Calculated properties

FeCoPtNi intermetallic (space group Pmmm), uniaxially strained by +2% along [010], zero transverse strain / DFT-LDA / net spin moment: 1.3 Bohr magnetons per atom; vs measured: unstrained Fe0.25Co0.25Ni0.25Pt0.25 (alloy, Fm-3m): saturation moment per atom 1.464 μB (magnetization isotherm at 50 K)